First-principles data

- Fe2 Hf1 Pd9 (No. 123), +2% biaxial strain parallel to (110), zero out-of-plane strain: mTASK electronic density of states near the Fermi level (within about 0.4 eV) 0.480 states/eV per atom, spin polarisation of the electronic states near the Fermi level -21.35 %, highest spin magnetic moment among all atomic sites 3.818 μ_B
- Mo1 Nb1 O6 Ti1 (No. 163): MACE-MPA-0 (machine-learned potential) (remark: not the ground state) C44 88.72 GPa, Hill-averaged Poisson ratio 0.316, aggregate compressional wave velocity VP 7.224 km s⁻¹, polycrystalline transverse sound velocity 3.746 km s⁻¹, ΘD (elastic) 546.1 K
- Lu2 Nb1 O7 Sc1 (No. 63): r2SCAN (remark: doubtful) CBM effective mass 1.93 m₀
- stillwellite-type lead borophosphate, pressurized to 3 GPa: PBEsol atomic volume 11.5 Å^3/atom [expt.: PbBPO5 (P3121) at ambient pressure: volume 11.55 Å³/atom (diffraction)]
- zirconium germanate (No. 166): r2SCAN atomic volume 10.0 Å^3/atom [expt.: ZrGeO4 (I41/a): volume 10.41 Å³/atom (diffraction)]
- Se8 Sn3 Zr1, freestanding sheet: PBEsol electronic density of states near the Fermi level (within about 0.2 eV) 0.116 states/eV per atom
- Pd3V2S8 (P-3m1): r²SCAN+D3(BJ) formation enthalpy -0.72 eV atom⁻¹
- Mg1 O4 Sn3 (No. 99), pressurized to 1 GPa: rev-vdW-DF2 CBM effective mass 0.44 m₀
- CuMoF6 (R-3): PBEsol (remark: doubtful) optical constant k at λ = 589 nm 0.286, optical constant k at λ = 193 nm 0.695
- Sr2AlNbO6 (Fm-3m), +2.25% biaxial strain in the (111) plane: HISS atomic volume 12.0 Å^3/atom
- C10H12N2 (P21/c), at 1.5 GPa: CAM-B3LYP calculated minimum direct energy gap 7.859 eV
- neptunium disilicide (No. 15): PBEsol electronic density of states near the Fermi level (within about 0.4 eV) 1.822 states/eV per atom, highest spin magnetic moment among all atomic sites 3.306 μ_B